First-principles data

Co2Nb (space group P6_3/mmc, no. 194)
functional: r2SCAN
remark: doubtful
cell volume per atom: 13.1 Å3/atom
experiment: Co2Nb (Fd-3m): volume = 12.95 Å³/atom (diffraction)

PbAs (space group P6_3/mmc, no. 194)
functional: rev-vdW-DF2
cell volume per atom: 27.1 Å3/atom